hexagonal AlAuTi (P6_3/mmc), -0.75% (10-10) biaxial strain by r2SCAN+SOC → volume 16.0 Å³/atom
C6H10O3 (P32), at 2 GPa by rVV10 → volume 7.5 Å³/atom; vs experiment: C6H10O3 (P32) at ambient pressure: volume = 8.81 Å³/atom (180 K, diffraction)
cubic RhFeTiGe (F-43m) by mBEEF → volume 13.1 Å³/atom
Mo2V2C3 (R3m), at 8 GPa by PET-OMAD-S (machine-learned potential) → volume 10.0 Å³/atom
hexagonal In2Pt3 (P6_3/mmc) by r2SCAN meta-GGA → volume 18.9 Å³/atom
Li2MgSnTe4 (I-4) by DFT (PBEsol) → volume 32.2 Å³/atom
monoclinic SnTi2Ca2O8 (C2/m), +1.5% [001] uniaxial strain by rigid-ion Morse (force field) → volume 13.2 Å³/atom
monoclinic C10H6Ga2F4N4 (C2/m), -1.5% [001] uniaxial strain by rVV10 → volume 11.8 Å³/atom
MgY2Ag (Amm2) by r2SCAN meta-GGA → volume 26.3 Å³/atom
monoclinic NbCuO3 (C2/m) by DFT (PBEsol) → volume 13.8 Å³/atom; vs experiment: volume = 13.54 Å³/atom (diffraction)
Hg6S2SeTe3 (C2/m) by PET-OMat-S (machine-learned potential) → volume 25.9 Å³/atom
trigonal Zn2BePbS4 (P3m1) by r2SCAN meta-GGA → volume 21.1 Å³/atom
UAuCu4 (F-43m) by r2SCAN meta-GGA (remark: doubtful) → volume 15.0 Å³/atom
trigonal Ir3Si2 (P-3m1), -1% (0001) biaxial strain by MACE-MPA-0 (machine-learned potential) → volume 14.3 Å³/atom
La4PdPt3Si4 (C2), +1% biaxial strain in the (001) plane by DFT (PBEsol) → volume 21.8 Å³/atom
tetragonal Cs2HI (P4/mbm), +1% (001) biaxial strain by MS2 → volume 43.9 Å³/atom
Sc3IrCuNiAl3 (P-62m) by DFT (PBEsol) → volume 16.5 Å³/atom
RbAuCl4 (P21/c) by optB88-vdW → volume 29.2 Å³/atom; vs experiment: RbAuCl4 (C2/c): volume = 29.33 Å³/atom (diffraction)
tetragonal Nb4Si4BiSb3 (I4mm) by r2SCAN meta-GGA → volume 18.6 Å³/atom
cubic Cd3Zr (Pm-3m) by r2SCAN meta-GGA → volume 21.2 Å³/atom; vs experiment: Cd3Zr (P4/mmm): volume = 20.99 Å³/atom (diffraction)
rhombohedral Ca3SeO6 (R-3) by MACE-MPA-0 (machine-learned potential) → volume 12.7 Å³/atom
triclinic C10H6Br2AgI4N2 (P-1) by r2SCAN+D3(BJ)-ATM → volume 18.5 Å³/atom
cubic ScCaRaSbO6 (F-43m) by r2SCAN meta-GGA → volume 13.6 Å³/atom
rhombohedral Cd5SSeTe3 (R3m), +3% (0001) biaxial strain by PET-OMat-S (machine-learned potential) → volume 34.1 Å³/atom
C7H9N (Fdd2), at 1.5 GPa by r2SCAN+rVV10 → volume 8.1 Å³/atom; vs experiment: C7H9N (Fdd2) at ambient pressure: volume = 9.48 Å³/atom (120 K, diffraction)
monoclinic Ti2HfN3 (C2/m), -0.5% (010) biaxial strain by r2SCAN meta-GGA → volume 10.2 Å³/atom
trigonal Mo3NbSe6Te2 (P3m1), +0.8% (0001) biaxial strain by r2SCAN+D3(BJ) → volume 22.3 Å³/atom
Mn16SnGe (C2/m) by r2SCAN meta-GGA → volume 11.2 Å³/atom
rhombohedral Cr2Sr3O8 (R-3m) by DFT (PBEsol) → volume 13.6 Å³/atom; vs experiment: volume = 13.89 Å³/atom (diffraction)
rhombohedral Ni2LiIO6 (R3) by DFT (PBEsol) → volume 10.3 Å³/atom
IrAu3 (Pm-3m) by HSE06 hybrid DFT → volume 16.5 Å³/atom
tetragonal VNa2LiSe4 (I-42m) by r2SCAN meta-GGA → volume 25.4 Å³/atom